DFT results

We ran r2SCAN meta-GGA on Na4CuMo3O12 (space group No. 2) and found that its volume is 14.1 Å³/atom. Experimentally, it has a volume of 14.29 Å³/atom (diffraction).
When BaAu2SnS4 (space group No. 20) is calculated with r2SCAN meta-GGA, the r2SCAN gap without the coupling is 1.02 eV.
We ran r2SCAN meta-GGA on La2MgAlO6 (space group No. 148) and found that its nearest neighbours (Al–O) is 1.89 Å, its nearest neighbours (Mg–O) is 2.03 Å and its nearest neighbours (La–O) is 2.43 Å.
We ran r2SCAN meta-GGA on V5Ga2C3 (space group No. 166) (remark: metallic, and in good metals electrons carry most of the heat) and found that its bulk over shear modulus is 1.43, its longitudinal sound speed is 7.87 km/s, its transverse sound speed is 4.73 km/s, its mean sound speed is 5.24 km/s, its Debye temperature is 697 K and its minimum lattice thermal conductivity is 1.9 W/(m K).
When La2NiSi2 (space group C2/m) is calculated with r2SCAN meta-GGA, the elastic constant (C44) is 48.9 GPa, the elastic constant (C55) is 42.1 GPa, the elastic constant (C66) is 33.9 GPa, the elastic constant (C15) is -6.4 GPa, the elastic constant (C25) is -3.4 GPa and the elastic constant (C35) is -20.7 GPa.
When Li3As11 (space group No. 8) is calculated with r²SCAN shifted to the HSE06 gap, the refractive index at 589 nm (at 7° from a) is 3.43, the refractive index at 589 nm (nearly perpendicular to the ab plane) is 3.55 and the refractive index at 589 nm (along b) is 3.57.
When VFe6Sn (space group No. 123) is calculated with r2SCAN meta-GGA, the interband ε2 (3 eV) is 17 and the interband ε2 (5 eV) is 7.1.
We ran r²SCAN shifted to the HSE06 gap on GdPS4 (space group No. 142) and found that its refractive index at long wavelengths is 2.34, its electronic permittivity is 5.50, its refractive index at 589 nm is 2.45, its birefringence at long wavelengths is 0.049, its birefringence at 589 nm is 0.057 and its Abbe number is 17.